Task: estimate the r2SCAN meta-GGA result for Pd₄Cu₃Sn₂ intermetallic in C2/m, no. 12 ((100)-plane biaxial strain: +2%).
Answer: unit-cell edge length a 8.119 angstrom, cell parameter along the b axis 4.158 angstrom, c-axis lattice parameter 8.364 angstrom, theoretical density 10.27 g cm⁻³, nearest-neighbor distance averaged over all atoms 2.635 angstrom and smallest first-neighbour distance of tin 2.678 angstrom

Task: estimate the HISS result for C₃₂H₃₀O₈S₂ in P1̄, no. 2 (at p = 2 GPa).
Answer: calculated band gap 1.3 eV

Q: What does MS1 give for YBrClI in P1̄, no. 2?
A: The electron band mass is 1.30 mₑ.

Task: estimate the PET-OMat-S (machine-learned potential) result for Ti₂MnRh₂NiGa₂ in P4̄m2, no. 115.
Answer: cell volume per atom 14 A^3/atom

Task: estimate the mBJ result for ilmenite-type nickel(II) titanate (+2% [0001] uniaxial strain).
Answer: magnetic moment 0.4 μ_B/atom
In the lab, unstrained NiTiO3 (R-3) shows a saturation moment per atom of 0.446 μB (in a saturating field, 1.5 K, pulsed-field magnetisation).

Task: estimate the r2SCAN meta-GGA result for Sc₆IrCo₅ intermetallic in Cmmm, no. 65 (remark: doubtful).
Answer: Voigt–Reuss–Hill shear modulus 64.58 GPa, Hill-averaged Young's modulus 162.2 GPa, Voigt-Reuss-Hill Poisson ratio ν_VRH 0.256, longitudinal acoustic velocity (polycrystalline average) 5.432 km/s, polycrystalline shear wave velocity 3.112 km/s and Debye temperature from elastic constants 411.0 K

Task: estimate the r2SCAN0 result for Ca₃Cu₂Zn₂P₄ (calcium copper zinc phosphide) in P3̄m1, no. 164.
Answer: cell volume per atom 19 A^3/atom
In the lab, it shows a volume of 18.71 Å³/atom (diffraction).

Q: What does PBEsol+DMFT give for NaLaRuH₆ (sodium lanthanum ruthenium hydride) in F4̄3m, no. 216?
A: The largest paramagnetic-state d-shell local moment at long times is 0.000 μB and the largest instantaneous d-shell magnetic moment is 1.286 μB.

Q: What does rSCAN give for SrTa₂V₂O₁₁ (strontium tantalum vanadium oxide) in Cm, no. 8 (remark: doubtful: it includes the strain energy of another functional's geometry)?
A: The formation energy per atom is -3.0 eV/atom.

Task: estimate the HSE06 hybrid DFT result for AlZr₅C₆ (aluminum zirconium carbide) in C2/m, no. 12.
Answer: calculated band gap 0.0 eV

Q: What does RPA@r2SCAN give for AlAsSe in P2₁/m, no. 11?
A: The formation energy per atom is -0.7 eV/atom.

Q: What does r2SCAN meta-GGA give for MgSiO3 post-perovskite in Cmcm (at 3 GPa)?
A: The reflectance R at λ = 589 nm is 7.566 %, the RI at 589 nm is 1.759, the k at 589 nm is 0.000, the RI at 193 nm is 1.969 and the k at 193 nm is 0.043.
When MgSiO3 (clinoenstatite) at ambient pressure is measured, the refractive index is 1.66 (at 589 nm, single value).

Task: estimate the r2SCAN-L result for Cs₂MgSnS₄ (cesium magnesium tin sulfide) in I4̄2m, no. 121.
Answer: electron band mass 0.50 mₑ

Task: estimate the mBJ result for Ca₃HfSnO₇ (calcium hafnium tin oxide) in I4mm, no. 107.
Answer: directional harmonic mean hole mass ⟨1/mh*⟩⁻¹ 1.657 mₑ

Task: estimate the HSE06 hybrid DFT result for Rh₄NiPt₅ intermetallic in P3m1, no. 156.
Answer: D(E) averaged from about 0.2 eV below to about 0.2 eV above EF 0.437 states/eV per atom, spin polarization near the Fermi level -53.33 % and highest spin magnetic moment among all atomic sites 1.611 μB

Q: What does rev-vdW-DF2 give for WMo₃Se₃Te₅ in P3m1, no. 156 ((0001)-plane biaxial strain: +1.5%)?
A: The E(ε) − E(0) is 5.228 meV atom⁻¹ and the average in-plane stress (tensile positive) is 2.410 GPa.